## monoclinic CuCsC₄O₄ [Cm, #8]
DD-r2SCANH with spin-orbit coupling results
computed energy gap: 5.8 eV

## trigonal KBiS₂O₈ [P3̄, #147]
HSE06 results
computed energy gap: 5.9 eV

## tetragonal SrCs₂Cl₄ [I4/mmm, #139]
HSE06 results
computed energy gap: 6.1 eV

## tetragonal Pd₂KP₂ [P4/mmm, #123]
r²SCAN results
computed energy gap: 0.0 eV

## Cs2ScInI6 [P-3m1]
HSE06 results
computed energy gap: 2.5 eV

## trigonal caesium platinide [P3̄m1, #164]
HSE06+D3 results
computed energy gap: 1.8 eV

## tetragonal Sn₂PbSeS₂ [I4/mmm, #139]
r2SCAN+rVV10 results
computed energy gap: 0.0 eV

## BiSbS3 [P21/m]
r²SCAN results
computed energy gap: 1.4 eV

## MgB2C2 [Cmce]
HSE06 results
computed energy gap: 1.9 eV

## rutile platinic oxide [P4₂/mnm, #136], start: HSE06
GW (G0W0@HSE06) results
computed energy gap: 1.0 eV
measured: PtO2 (P-3m1): band gap 1.8 eV (nanostructure, quoted from Jin et al.)

## tetragonal CuBa₂S₂Cl₂ [I4/mmm, #139]
r2SCAN+rVV10 results
computed energy gap: 0.0 eV

## orthorhombic Rb₂N₄OC [Fmm2, #42]
HSE06 results
computed energy gap: 5.9 eV

## IrB [P-6m2]
r2SCAN+rVV10 results
computed energy gap: 0.0 eV

## rhombohedral K₂TiB₂O₆ [R3̄m, #166]
DD-r2SCANH results
computed energy gap: 5.1 eV

## rhombohedral Sr₄ON₂ [R3̄m, #166]
HSE06 results
computed energy gap: 0.0 eV

## rock-salt CaO [Fm-3m]
HSE06 results
computed energy gap: 5.3 eV
measured: band gap 7.0 eV

## rhombohedral Ti₂ZnCdO₆ [R3, #146]
HSE06 results
computed energy gap: 4.5 eV

## monoclinic IBr₃Cl₂ [C2/c, #15]
rev-vdW-DF2 results
computed energy gap: 1.1 eV

## monoclinic Si₁₇N₂₁ [C2/m, #12]
DD-r2SCANH results
computed energy gap: 3.9 eV

## orthorhombic Rb₂P₃ [Fmmm, #69]
HSE06 with spin-orbit coupling results
computed energy gap: 1.4 eV

## rhombohedral ordered Hg₀.₅Cd₀.₅S [R3̄m, #166]
HSE06 results
computed energy gap: 1.7 eV

## monoclinic BaN₃Cl [P2₁/m, #11]
HSE06 results
computed energy gap: 5.4 eV

## trigonal HfMgCu₂Se₄ [P3̄m1, #164]
r²SCAN results
computed energy gap: 0.0 eV

## TlTcO4 [P213]
HSE06 results
computed energy gap: 3.7 eV

## trigonal SnIn₃PSe₃ [P3m1, #156]
rev-vdW-DF2 results
computed energy gap: 0.2 eV

## triclinic RbSbCO₃F₂ [P1, #1]
r²SCAN results
computed energy gap: 4.6 eV

## ZnZrNI3 [Pmmn]
DD-RSH-CAM with spin-orbit coupling results
computed energy gap: 2.4 eV

## orthorhombic PSeCl₉ [Ima2, #46]
HSE06 results
computed energy gap: 3.2 eV

## cubic rubidium dichloroiodate [Pa3̄, #205]
DD-RSH-CAM with spin-orbit coupling results
computed energy gap: 5.0 eV

## trigonal Cd₂SrSb₂ [P3̄m1, #164]
HSE06 results
computed energy gap: 0.6 eV

## cubic ordered MgIn₀.₅Ga₀.₅ [Fm3̄m, #225]
r²SCAN results
computed energy gap: 0.0 eV

## monoclinic bismuth orthotantalate [C2/c, #15]
an optimally tuned hybrid with spin-orbit coupling results
computed energy gap: 4.0 eV
measured: BiTaO4 (P-1): band gap 3.06 eV (powder, UV-vis diffuse reflectance)